DFT results

## FeB-type TiSi (space group Pnma, no. 62), [010] axis strained uniaxially by -0.5%
DFT-PBEsol results
unit-cell parameter a: 6.467 Å
b-axis length: 3.604 Å
c-axis lattice parameter: 4.967 Å
theoretical density: 4.358 g/cm³
mean nearest-neighbour distance: 2.465 Å
minimum first-shell distance around Si: 2.386 Å
expt.: TiSi (Pnma): a = 6.55, b = 3.64, c = 4.99 Å (published cell of synthetic TiSi, on the paper's own axes); unstrained TiSi (FeB type, Pnma): density = 4.34 g/cm³